Computed values

Cu2SnIn (No. 164), (2,2) superlattice by r²SCAN => density of states within about 0.4 eV of the Fermi level 0.332 states/eV per atom
2H-AgGaO2 (P63/mmc) by GGA-PBEsol => volume 11.9 Å³ per atom; vs measured: AgGaO2 (Pna21): volume = 13.59 Å³/atom (293 K, diffraction)
Hf2Ti3Rh (R-3m) by MGGAC => density of states within about 0.4 eV of the Fermi level 1.213 states/eV per atom
LuY (No. 187), (3,3) superlattice by GGA-PBEsol => volume 29.4 Å³ per atom
ordered Ru2Si0.5Ge0.5 (No. 26), (1,1) superlattice by MACE-MPA-0 (machine-learned potential) => formation energy -0.24 eV per atom
PdV5 (No. 123) by DFT-LDA (remark: doubtful: it includes the strain energy of another functional's geometry) => formation energy -0.08 eV per atom
Ta2S (No. 129) by rev-vdW-DF2 => density of states within about 0.4 eV of the Fermi level 0.511 states/eV per atom
Mo3Cd (Pm-3n) by OFR2 (remark: doubtful: it includes the strain energy of another functional's geometry) => formation energy 0.34 eV per atom
Rh2HfAs2 (No. 164) by PET-OMat-S (machine-learned potential) => formation energy -0.60 eV per atom
CuNaClI (No. 156) by r²SCAN => formation energy -1.12 eV per atom
FeMnTa8P2 (No. 83), (2,2) superlattice by MS0 => theoretical band gap 0.00 eV
CrInFCl2 (No. 123) by r²SCAN => volume 21.0 Å³ per atom
InYCO (No. 186) by r²SCAN => volume 15.7 Å³ per atom
ordered Cd0.5Hg0.5Te (No. 123), (1,1) superlattice by PBEsol+SOC => density of states within about 0.4 eV of the Fermi level 0.472 states/eV per atom
hcp Al by DFT-LDA => elastic constant C33 124.2 GPa, elastic constant C44 13.66 GPa, Poisson's ratio (Hill average) 0.373, longitudinal speed of sound in a polycrystal 6.273 km/s, transverse speed of sound in a polycrystal 2.820 km/s, elastic Debye temperature 375.4 K; vs measured: Al (Fm-3m): Poisson's ratio = 0.345 (293 K, isotropic aggregate), transverse speed of sound = 3.04 km/s (approximate); Al (fcc, Fm-3m): Debye temperature = 395 K; Al (phase not stated): longitudinal speed of sound = 6.42 km/s (rolled, isotropic)
Ga2Y (No. 12) by vdW-DF-cx (remark: doubtful: it includes the strain energy of another functional's geometry) => formation energy -0.59 eV per atom; vs measured: Ga2Y (P6/mmm): formation enthalpy = -204.3 kJ/mol (powder, high-temperature direct synthesis calorimetry)
Hf3GeN (Cmcm) by r²SCAN => volume 16.0 Å³ per atom
Zn2Mg2SSe3 (No. 8) by GGA-PBEsol => volume 23.4 Å³ per atom
RuFeSi4 (No. 123), (1,1) superlattice by rMS-RPBEl => formation energy -0.35 eV per atom
SnY (No. 63) by HISS => theoretical band gap 0.00 eV
Po2Bi2S, nanosheet, 2L, parallel orientation, Po eclipsing Po by rev-vdW-DF2 => electron affinity 4.57 eV
MoWAsPBr2 (No. 156), (1,1) superlattice by r2SCAN+D3(BJ) => hole mass (harmonic mean over directions) 6.345 m_e
AgCuNb10 (No. 65), (2,2) superlattice by r²SCAN => volume 17.4 Å³ per atom
Cu4AgCoTa2 (No. 25), (1,1) superlattice by v2-sregTM => density of states within about 0.4 eV of the Fermi level 0.581 states/eV per atom